Simulation summary

We ran r2SCANh on orthorhombic Ag2PdO2 [Immm, no. 71] (on the r2SCAN structure) and found that its calculated band gap is 0.96 eV.
When cubic Dy3Ga5O12 [Ia-3d, no. 230] is calculated with PBEsol, the electronic permittivity is 4.21.
Measurements on CdS (P63mc) find a shear modulus of 15 GPa (hexagonal, 293 K, polycrystal average from single-crystal data), a Young's modulus of 45 GPa, a Poisson's ratio of 0.364 (isotropic average of measured elastic constants), a C11 of 90.7 GPa, a C12 of 50.4 GPa (single crystal, 298 K) and a C13 of 46.2 GPa (hexagonal, single crystal). We ran r2SCANh on wurtzite CdS [P63mc] and found that its isotropic shear modulus is 17.3 GPa, its isotropic Young's modulus is 47.5 GPa, its isotropic Poisson's ratio is 0.372, its elastic constant C11 is 86.4 GPa, its elastic constant C12 is 53.3 GPa and its elastic constant C13 is 45.7 GPa.
Experiment gives Co2TiSi (Fm-3m) a formation enthalpy of -245.6 kJ/mol (powder, 298 K, high-temperature direct synthesis calorimetry). We ran rVV10 on Co2TiSi [Fm-3m] and found that its formation energy is -0.62 eV/atom.
When Ni3S4 [Fd-3m] is calculated with PBE0, the spin moment of Ni is 1.43 μB.
When TiSi2 (Fddd) is measured, the formation enthalpy is -0.62 eV/atom (orthorhombic). We ran PBEsol on C54 TiSi2 and found that its formation energy is -0.67 eV/atom.
Measurements on CdTe (F-43m) find an electronic permittivity of 7.2 (optical dielectric constant). We ran HSE06 on cubic CdTe (on the r2SCAN+rVV10 structure) (remark: on the structure from r²SCAN+rVV10) and found that its electronic permittivity is 7.04.
We ran r2SCANh on monoclinic CrF2 [P21/c, no. 14] and found that its calculated least direct gap is 3.21 eV.
Measurements on CsO2 (I4/mmm) find a formation enthalpy of -68.4 kcal/mol, or -0.989 eV/atom (298 K). When tetragonal CsO2 is calculated with r2SCAN, the formation energy is -0.94 eV/atom.
As measured, Zn4Si2O7(OH)2·H2O (Imm2) has a = 8.367, b = 10.73, c = 5.115 Å (diffraction, on the paper's own axes). When hemimorphite (Zn4Si2O7(OH)2·H2O) is calculated with BEEF-vdW, the lattice constant a is 8.577 Å, the lattice constant b is 10.841 Å and the lattice constant c is 5.219 Å.
We ran MS2 on half-Heusler LaPdBi and found that its bulk modulus is 79 GPa.
We ran r2SCAN+U on wolframite-type MnMoO4 [P2/c, no. 13] and found that its lattice constant a is 4.803 Å, its lattice constant b is 5.765 Å, its lattice constant c is 4.958 Å and its cell angle β is 90.62 degrees.
We ran r2SCAN0 on orthorhombic Cs2CdGe3S8 [P212121, no. 19] and found that its formation energy is -0.88 eV/atom.
We ran r2SCAN on orthorhombic LaRh [Cmcm, no. 63] and found that its volume is 23.6 Å³/atom.
Measurements on Se (P3221) find a volume of 27.26 Å³/atom (diffraction). When trigonal Se [P3221, no. 154] is calculated with r2SCAN, the volume is 29.3 Å³/atom.
When tetragonal RbSn2Br5 [I4/mcm, no. 140] is calculated with HSE06+D3, the formation energy is -1.15 eV/atom.